DFT results

AuPt3 [I4/mmm]; r2SCAN; resistivity ρ at 300 K 15.0 uOhm cm
NbRuIrMo [Pmmm], with the lattice vectors of NbRuIrCo; HSEsol; calculated Eg 0.00 eV
Ca2MgSe3 [Immm]; HSE06; unit-cell parameter a 4.075 Å; unit-cell parameter b 5.843 Å; unit cell dimension c 12.24 Å; mass per unit volume 3.888 g/cm³; ⟨dNN⟩ 2.837 Å
MgCd2HgS4 [Pm], -2.4% [001] uniaxial strain; MS-PBEl; cell volume per atom 25.2 Å³/atom
Bi2OS2 [Ibam], +4.5% shear strain between [100] and [001]; LDA; calculated smallest valence-to-conduction band gap at the same k-point 1.443 eV [experiment: unstrained Bi2OS2 (tetragonal layered, CeOBiS2 type, P4/nmm): band gap 0.99 eV (powder, diffuse reflectance)]
Cd3HgS3Te [Cm]; r2SCAN; largest normal-mode wavenumber at the simulation cell's Brillouin-zone center 275.6 cm^-1
CrHfAs2 [P-3m1], -2% biaxial strain in the (0001) plane; r2SCAN; magnetic moment per atom 0.00 μB/atom
ZnZrO3 [R3c]; r2SCAN; formation energy per atom -2.81 eV per atom
Rb4SSe [P4/mmm], (001) in-plane biaxial strain of +1%, no out-of-plane cell relaxation; PBEsol (remark: without LO-TO splitting); highest Γ-point phonon frequency 151 cm^-1
Cd3Zn3S4Se2 [P3m1]; PBEsol (remark: without LO-TO splitting); highest Γ-point phonon frequency 330 cm^-1
BaGa2O4 [Ama2]; AK13; hole effective mass mh* harmonically averaged over directions 1.799 mₑ
Nb3SeTe8 [C2/m]; rVV10 (remark: without LO-TO splitting); highest Γ-point phonon frequency 223 cm^-1
YInSc2Te2 [P4mm]; PBEsol (remark: without LO-TO splitting); highest Γ-point phonon frequency 264 cm^-1
AgCuZnGeTe4 [I-4], biaxial ε∥ = -1.5%, (001) plane; HSE06 (remark: doubtful); calculated Eg 0.44 eV
AgHg2GaTe4 [I-42m], biaxial ε∥ = -1.2%, (001) plane; r2SCAN; strain energy 1.257 meV per atom; mean in-plane stress σ∥ (positive = tensile) -0.520 GPa
AlHBr [Immm]; PBEsol; formation energy per atom -0.14 eV per atom